DFT results

Q: What does GGA-PBEsol give for SrPd5 in P6/mmm?
A: The average volume per atom is 18.1 A^3/atom.
In the lab, it shows a volume of 18.66 Å³/atom (diffraction).

Task: estimate the r²SCAN result for Nb in Im-3m.
Answer: average volume per atom 18.0 A^3/atom
As measured, it has a volume of 18.56 Å³/atom (diffraction).

Q: What does MACE-MPA-0 (machine-learned potential) give for Sn3PbSi4C5Ge3 in Pm?
A: The average volume per atom is 17.5 A^3/atom.

Task: estimate the PBEsol+D3(BJ) result for CsK2RbI2Br2 in I-4m2.
Answer: average volume per atom 41.7 A^3/atom

Task: estimate the SevenNet-0+D3(BJ) (machine-learned potential) result for CdZnSeTe in R3m.
Answer: average volume per atom 28.4 A^3/atom

Task: estimate the GGA-PBEsol result for NbMnP in Pnma.
Answer: average volume per atom 12.8 A^3/atom

Q: What does GGA-PBE give for SbSn2 in P2?
A: The average volume per atom is 28.8 A^3/atom.

Q: What does SevenNet-l3i5 (machine-learned potential) give for ordered Sn0.25Ge0.75O2 in Immm?
A: The average volume per atom is 10.5 A^3/atom.